{"compound": "As3 Cs3 In2 Pd1", "space_group": "P-62m", "method": "r²SCAN+rVV10", "volume [Å³/atom]": 33.5}
{"compound": "CaTa2O6", "space_group": "P21/c", "observed": "CaTa2O6 (Pnma): volume 12.41 Å³/atom (diffraction)", "method": "PBE", "volume [Å³/atom]": 13.1}
{"compound": "FeAg7O2", "space_group": "R-3m", "method": "r2SCAN", "volume [Å³/atom]": 15.3}
{"compound": "Heusler Co2VAl", "method": "PBE", "volume [Å³/atom]": 11.9}
{"compound": "TaSiTe", "space_group": "P4/nmm", "method": "r²SCAN+rVV10", "volume [Å³/atom]": 21.0}
{"compound": "CaLaCo4Zn6", "space_group": "Cmmm", "method": "r2SCAN", "volume [Å³/atom]": 16.0}
{"compound": "AgNiF6", "space_group": "P-1", "method": "r²SCAN+U", "volume [Å³/atom]": 12.3}
{"compound": "Np1 Os1 Pt1", "space_group": "Cm", "method": "PBE", "volume [Å³/atom]": 18.4}
{"compound": "Li2MgSiO4", "space_group": "I-42m", "observed": "Li2MgSiO4 (P21/c): volume 10.51 Å³/atom (diffraction)", "method": "r2SCAN", "volume [Å³/atom]": 10.1}
{"compound": "B1 Ba1 Fe1 O4", "space_group": "P63", "method": "r²SCAN+U", "volume [Å³/atom]": 13.4}
{"compound": "Cs1 Fe2 H1 O4", "space_group": "P21", "method": "PBE", "volume [Å³/atom]": 18.5}
{"compound": "Hf6 Ni9 Sc4", "space_group": "P4/m", "system": "treated as non-magnetic", "method": "r2SCAN", "volume [Å³/atom]": 16.4}